According to HSE06, a neutral copper-on-arsenic antisite (CuAs) in rhombohedral K3Cu3As2 in R-3m (32 atoms/cell) has a calculated largest eigenvalue gap in the neighborhood of the Fermi level of 0.861 eV and a calculated energy separation between the highest filled and lowest empty states of 0.861 eV.
At the r²SCAN50+SOC level, a neutral sulfur vacancy defect (VS) (site 4 of 4) in monoclinic CdZn7S6Te2 in Cm (32 atoms/cell) shows a calculated largest eigenvalue gap in the neighborhood of the Fermi level of 4.417 eV and a calculated energy separation between the highest filled and lowest empty states of 4.417 eV.
At the HSE06 level, a neutral aluminum vacancy defect (VAl) (site 5 of 8) in monoclinic Al8PAs5Sb2 in Cm (32 atoms/cell) (remark: doubtful: the cells may be in different spin or electronic states, so their differences needn't come from the stated change) shows a calculated largest eigenvalue gap in the neighborhood of the Fermi level of 0.572 eV, a total spin moment per cell of 0.000 μB and a maximum atom-resolved spin moment of 0.000 μB.
At the HSE06 level, a cadmium substitutional on tin (CdSn) in ilmenite-type ZnSnO3 (25% Cd-doped) shows a calculated largest eigenvalue gap in the neighborhood of the Fermi level of 1.851 eV, a calculated energy separation between the highest filled and lowest empty states of 0.973 eV, a total spin moment per cell of 2 μB and a maximum atom-resolved spin moment of 0.339 μB. Experiment gives undoped ZnSnO3 (R-3) an optical gap of 3.7 eV (at an unstated temperature, by optical absorption).
At the r²SCAN-L level, a neutral aluminum vacancy defect (VAl) in tetragonal In4AlSb5 in I-4 (40 atoms/cell) shows a calculated largest eigenvalue gap in the neighborhood of the Fermi level of 0.282 eV and a calculated energy separation between the highest filled and lowest empty states of 0.000 eV.
At the GW (G0W0@r²SCAN) level, sillimanite (Al2SiO5) in Pnma shows a calculated largest eigenvalue gap in the neighborhood of the Fermi level of 8.143 eV and a calculated energy separation between the highest filled and lowest empty states of 8.143 eV. In the lab, Al2SiO5 (Pnma) shows a band gap of 9.1 eV (single crystal, XPS valence edge plus core-level electron energy loss onset).
According to HSE06, an arsenic substitutional on sulfur (AsS) (site 2 of 3) in a sheet of WMoS3Se (8.33% As-doped) has a calculated largest eigenvalue gap in the neighborhood of the Fermi level of 1.839 eV and a calculated energy separation between the highest filled and lowest empty states of 0.000 eV.
According to LDA, a sulfur substitutional on tellurium (STe) (next to 1 Ag and 3 Mn) in trigonal NaAgMnTe2 in P3m1 (1 of 12 replaced) (remark: not the ground state) has a calculated largest eigenvalue gap in the neighborhood of the Fermi level of 0.391 eV and a calculated energy separation between the highest filled and lowest empty states of 0.391 eV.
At the HSE06 level, Ti substituting for Sc in Na3ScF6 in P21/c (1 in 4) shows a calculated largest eigenvalue gap in the neighborhood of the Fermi level of 5.115 eV, a calculated energy separation between the highest filled and lowest empty states of 3.418 eV, a total spin moment per cell of 1 μB and a maximum atom-resolved spin moment of 0.781 μB.
At the rev-vdW-DF2 level, a neutral Be interstitial in BeCdSe2 in P-4m2 (32-atom cell) shows a calculated largest eigenvalue gap in the neighborhood of the Fermi level of 0.804 eV and a calculated energy separation between the highest filled and lowest empty states of 0.804 eV.
At the HSE06 level, a boron substitutional on carbon (BC) in tetragonal KC in I41/acd (1 of 16 replaced) shows a calculated largest eigenvalue gap in the neighborhood of the Fermi level of 2.074 eV, a calculated energy separation between the highest filled and lowest empty states of 2.074 eV, a total spin moment per cell of 1 μB and a maximum atom-resolved spin moment of 0.166 μB.
At the BEEF-vdW level, a tellurium substitutional on selenium (TeSe) (site 1 of 2) in triclinic Pb8S5Se3 in P-1 (1 of 6 replaced) shows a calculated largest eigenvalue gap in the neighborhood of the Fermi level of 0.400 eV and a calculated energy separation between the highest filled and lowest empty states of 0.400 eV.
At the HSE06 level, a tantalum substitutional on vanadium (Ta_V) in monoclinic NbVO5 in P21/m (12.5% Ta-doped) shows a calculated largest eigenvalue gap in the neighborhood of the Fermi level of 3.413 eV and a calculated energy separation between the highest filled and lowest empty states of 3.413 eV.
According to TM, a chlorine substitutional on fluorine (ClF) in a sheet of ZrP2O6F2 (1 of 6 replaced) has a calculated largest eigenvalue gap in the neighborhood of the Fermi level of 4.422 eV and a calculated energy separation between the highest filled and lowest empty states of 4.422 eV.
According to HSE06, a zinc substitutional on aluminum (ZnAl) in orthorhombic K2H2AlOF5 in Cmcm (1 of 4 replaced) has a calculated largest eigenvalue gap in the neighborhood of the Fermi level of 6.627 eV, a calculated energy separation between the highest filled and lowest empty states of 1.303 eV, a total spin moment per cell of 1 μB and a maximum atom-resolved spin moment of 0.311 μB.
At the rVV10 level, an oxygen substitutional on nitrogen (ON) (site 1 of 2) in orthorhombic Al4N3P in Cmc21 (1 of 18 replaced) (remark: doubtful) shows a calculated largest eigenvalue gap in the neighborhood of the Fermi level of 0.845 eV.
According to DD-RSH-CAM, a neutral Y-on-Al antisite in YAlN2 in P-4m2 (32-atom cell) has a calculated largest eigenvalue gap in the neighborhood of the Fermi level of 2.438 eV and a calculated energy separation between the highest filled and lowest empty states of 2.438 eV.
At the RS-DDH level, trigonal Cd2HgZn3Se6 in P3m1 shows a calculated largest eigenvalue gap in the neighborhood of the Fermi level of 1.118 eV and a calculated energy separation between the highest filled and lowest empty states of 1.118 eV.
According to PBEsol, Y substituting for Sc in ScInGe2O7 in C2 (1 in 4) has a calculated largest eigenvalue gap in the neighborhood of the Fermi level of 2.917 eV and a calculated energy separation between the highest filled and lowest empty states of 2.917 eV.
At the HSE06 level, orthorhombic NaLaHf2O6 in Imm2 shows a calculated largest eigenvalue gap in the neighborhood of the Fermi level of 5.628 eV and a calculated energy separation between the highest filled and lowest empty states of 5.628 eV.
At the EV93 level, neutral copper in an interstitial position (Cu_i) in triclinic SrAs2S4 in P1 (35 atoms/cell) shows a calculated largest eigenvalue gap in the neighborhood of the Fermi level of 0.861 eV and a calculated energy separation between the highest filled and lowest empty states of 0.000 eV.
According to PBEsol, B substituting for Zn in PtZnSr3O6 in R-3c, #167 (sublattice concentration 1/4) has a calculated largest eigenvalue gap in the neighborhood of the Fermi level of 1.522 eV and a calculated energy separation between the highest filled and lowest empty states of 0.000 eV.
At the DD-PBE0 level, a neutral Se vacancy (site 3 of 7) in W3MoSSe7 in Pm (24-atom cell) shows a calculated largest eigenvalue gap in the neighborhood of the Fermi level of 1.022 eV and a calculated energy separation between the highest filled and lowest empty states of 1.022 eV.
According to HSE06, ZnS in Cm has a calculated largest eigenvalue gap in the neighborhood of the Fermi level of 3.441 eV and a calculated energy separation between the highest filled and lowest empty states of 3.441 eV. Experiment gives ZnS (zincblende, F-43m) a band gap of 3.54 eV (300 K, direct).
According to r²SCAN50+SOC, Cu2CdSiS3Se in Cm has a calculated largest eigenvalue gap in the neighborhood of the Fermi level of 4.967 eV and a calculated energy separation between the highest filled and lowest empty states of 4.967 eV.
At the r²SCAN level, Al substituting for Ge in GeSi11 in R3 (1 in 4) shows a calculated largest eigenvalue gap in the neighborhood of the Fermi level of 0.536 eV and a calculated energy separation between the highest filled and lowest empty states of 0.000 eV.
At the DD-RSH-CAM level, a neutral Al-on-Cu antisite in LiCuAl2Se4 in I-4 (64-atom cell) shows a calculated largest eigenvalue gap in the neighborhood of the Fermi level of 2.058 eV and a calculated energy separation between the highest filled and lowest empty states of 1.506 eV.
At the revTPSS level, a cadmium substitutional on indium (Cd_In) (site 1 of 2) in InVO4-I (1 of 4 replaced) shows a calculated largest eigenvalue gap in the neighborhood of the Fermi level of 2.189 eV and a calculated energy separation between the highest filled and lowest empty states of 0.831 eV.
According to HSE06, a neutral germanium-on-tin antisite (GeSn) (site 1 of 2) in orthorhombic SnSi2Ge3 in Pmm2 (24 atoms/cell) has a calculated largest eigenvalue gap in the neighborhood of the Fermi level of 0.555 eV and a calculated energy separation between the highest filled and lowest empty states of 0.555 eV.
According to HSE06, an arsenic substitutional on germanium (AsGe) (next to 1 Ge and 3 Si) in monoclinic SiGe in P21/m (25% As-doped) has a calculated largest eigenvalue gap in the neighborhood of the Fermi level of 0.631 eV and a calculated energy separation between the highest filled and lowest empty states of 0.000 eV. As measured, Si0.5Ge0.5 (alloy, amorphous) has an optical gap of 1.43 eV (film, hydrogenated a-Si,Ge:H, about 50 at.% Ge, magnetron sputtered, Tauc plot).
At the r²SCAN level, neutral oxygen in an interstitial position (O_i) in orthorhombic Zn6SSe5 in Pmm2 (24 atoms/cell) shows a calculated largest eigenvalue gap in the neighborhood of the Fermi level of 1.830 eV and a calculated energy separation between the highest filled and lowest empty states of 1.830 eV.
According to HSE06, Pd substituting for In in hexagonal InGaO3 in P63/mmc (1 in 8) (remark: doubtful) has a calculated largest eigenvalue gap in the neighborhood of the Fermi level of 1.986 eV. When undoped InGaO3 (β-Ga2O3 type, C2/m) is measured, the band gap is 3.3 eV (approximate).